DFT results

According to DFT (PBEsol), CoPtNi₅ (space group R3m) has a volume of 11.3 Å³/atom.
At the DFT (PBEsol) level, LaRuIrAsP (space group C222₁) shows a volume of 18.1 Å³/atom.
According to OFR2, Rb₂PbSe₂O₈ (space group R3̄m) has a volume of 16.1 Å³/atom.
At the r2SCAN+rVV10 level, orthorhombic iron disilicide shows a volume of 12.2 Å³/atom. Experiment gives it a volume of 12.54 Å³/atom (diffraction).
At the r2SCAN meta-GGA level, La₂Ni₄ZnGa₃ (space group P4̄m2) (uniaxial strain ε = -2.4% along [110]) shows a volume of 17.3 Å³/atom.
According to HSE06 hybrid DFT, Mg₂AgGaTe₃Se (space group Cm) (ordering with Cm symmetry, 50% of pairs unlike) has a volume of 30.6 Å³/atom.
According to r2SCAN meta-GGA, Co₂ZrSi₂ (space group I4/mmm) has a volume of 13.3 Å³/atom.
According to r2SCAN+rVV10, Hf₂CoCu₃Al₂ (space group P3m1) has a volume of 14.6 Å³/atom.
At the HSE06 hybrid DFT level, MgCdZn₄Se₆ (space group P3m1) shows a volume of 24.6 Å³/atom.
According to DFT (PBEsol), HgZn2S2Se (space group P3m1) has a volume of 22.2 Å³/atom.
At the DFT-LDA level, MgMoN₂ (space group P6₃/mmc) shows a volume of 9.4 Å³/atom. Experiment gives it a volume of 9.68 Å³/atom (298 K, diffraction).
According to DFT (PBEsol), Co3PtCu (space group R3m) has a volume of 11.8 Å³/atom.